DFT results

Q: What does r2SCAN+D3(BJ) give for H₈P₂ClF in F4̄3m (remark: doubtful: it includes the strain energy of another functional's geometry)?
A: The formation enthalpy is -0.4 eV per atom.

Task: estimate the DFT-r2SCAN result for Pb₂SnS₃ in Pmmn (+0.5% biaxial strain in the (001) plane).
Answer: strain-induced change in total energy 0.478 meV atom⁻¹ and direction-averaged in-plane stress σ_ip (positive for tension) 0.664 GPa

Task: estimate the DFT-PBEsol result for Cd₂SnSe₃S in Cm (+3.6% uniaxial strain along [001]).
Answer: harmonic mean of the directional hole effective masses 0.293 m₀, strain-induced change in total energy 4.199 meV atom⁻¹ and uniaxial stress (tension positive) 1.442 GPa

Task: estimate the DFT-r2SCAN result for K₂NaGeOF₅ in I4mm (+1.5% biaxial strain in the (110) plane).
Answer: calculated energy gap 4.1 eV

Q: What does DFT-r2SCAN give for CH₄N₂Se in Pmc2₁ (+3.6% shear strain between [100] and [001])?
A: The average electron effective mass is 1.92 m₀.

Q: What does DFT-r2SCAN give for Ca₃Ag₂AsP₃ in Cm?
A: The calculated energy gap is 0.0 eV.

Q: What does MACE-MPA-0 (machine-learned potential) give for ZrCoNi in Cmcm (on the lattice of TaCoNi)?
A: The polycrystalline shear modulus in the Voigt-Reuss-Hill approximation is 57.24 GPa, the E_VRH is 159.2 GPa, the Voigt-Reuss-Hill Poisson ratio ν_VRH is 0.390, the v_L (polycrystal) is 6.011 km s⁻¹, the aggregate shear-wave velocity V_S is 2.549 km s⁻¹ and the elastic-constant Debye temperature T_D is 363.7 K.

Q: What does GW (G0W0@PBE) give for hexagonal boron nitride (-2.4% uniaxial strain along [1-100])?
A: The calculated energy gap is 5.2 eV.
When unstrained BN (P63/mmc) is measured, the optical gap is 5.96 eV (deep-UV photoluminescence).

Task: estimate the DFT-r2SCAN result for MnB₄ (manganese tetraboride) in Pnnm (+2.25% uniaxial strain along [100]).
Answer: lattice parameter a 4.699 Å, unit-cell parameter b 5.324 Å, c lattice constant 2.924 Å, crystal density 4.458 g/cm3, average nearest-neighbour interatomic distance 1.771 Å and minimum first-shell distance around B 1.711 Å
As measured, unstrained MnB4 (C2/m) has a density of 4.45 g/cm³ (X-ray density).

Task: estimate the DD-r2SCANH result for Sr₂LaTaO₆ in R3̄ (on the lattice of Ba2LaTaO6).
Answer: calculated energy gap 6.0 eV

Task: estimate the DFT-HSE06 result for Cs₂NiBrCl₅ in I4mm (+1.2% biaxial strain in the (001) plane).
Answer: volume 32 Å³ per atom

Task: estimate the DFT-HSE06 result for HfAuCuIn in F4̄3m (on the lattice of HfPdCuIn).
Answer: calculated energy gap 0.0 eV